First-principles data

Q: What does PBE+D3(BJ) give for Ru2Cl3Br3 (space group Pm, #6) (+1% biaxial strain parallel to (001))?
A: The energy relative to the unstrained cell is 1.051 meV/atom and the mean in-plane stress, positive in tension is 0.554 GPa.

Task: estimate the rSCAN result for Zr2InB (space group P63/mmc).
Answer: density of states within about 0.2 eV of the Fermi level 0.577 states/eV per atom

Task: estimate the MACE-MPA-0 (machine-learned potential) result for CoAl (cobalt aluminide) (space group P2_13, #198).
Answer: volume 12.1 Å³ per atom

Q: What does LDA give for spinel cobalt orthotitanate (space group Fd-3m, #227)?
A: The density of states within about 0.4 eV of the Fermi level is 0.750 states/eV per atom, the spin polarisation near the Fermi level is 33.82 % and the largest spin moment on one atom is 0.679 μB.
In the lab, Co2TiO4 (alloy, Fd-3m) shows an ordered moment of 2.11 μB (for Co, 1.6 K, neutron powder diffraction).

Task: estimate the SCAN result for AlGa2PAs2 (space group P3m1, #156) (+0.75% biaxial strain parallel to (11-20)).
Answer: electron effective mass 0.08 electron masses

Q: What does rigid-ion Morse (force field) give for cubic BTO (uniaxial strain ε = -1% along [001])?
A: The volume is 12.8 Å³ per atom.
Experimentally, unstrained BaTiO3 (Pm-3m) has a volume of 12.87 Å³/atom (diffraction).

Q: What does PBE give for ZnCdMgTe3 (space group P3m1, #156)?
A: The formation energy is -0.58 eV per atom.

Task: estimate the SevenNet-l3i5 (machine-learned potential) result for Co2PtPdO4 (space group C2/m, #12) (-1% biaxial strain parallel to (010)).
Answer: energy relative to the unstrained cell 2.311 meV/atom and mean in-plane stress, positive in tension -3.450 GPa

Task: estimate the GFN1-xTB (tight binding) result for InGa5As6 (space group R3).
Answer: bulk modulus 59 GPa

Task: estimate the PBEsol result for Ga5As3Sb2 (space group Cm, #8) (-2.4% biaxial strain parallel to (001)).
Answer: longest distance from Sb to its first shell of neighbours 2.624 Å and strain normal to the (001) plane 1.794 %

Q: What does optB88-vdW give for Ti3Zr2HfN6 (space group Cm, #8) (-3% biaxial strain parallel to (001))?
A: The density of states within about 0.4 eV of the Fermi level is 0.351 states/eV per atom.

Q: What does PBE give for Al2NiNb (space group I-4m2, #119) (+1.5% biaxial strain parallel to (001))?
A: The lowest optical phonon at the zone centre (negative if imaginary) is 125.8 cm⁻¹.

Task: estimate the PBE+D3(BJ) result for BiCuCl4 (space group C2/m, #12).
Answer: formation energy -0.79 eV per atom

Task: estimate the HSE06 result for PbAs2O6 (space group P-31m, #162).
Answer: computed band gap 3.38 eV

Task: estimate the PBEsol result for FeCo2NiB4 (space group Pm) (-1% uniaxial strain along [010]).
Answer: energy relative to the unstrained cell 1.004 meV/atom and uniaxial stress, positive in tension -3.236 GPa

Task: estimate the PBE result for InB5P6 (space group Cm, #8).
Answer: volume 13.7 Å³ per atom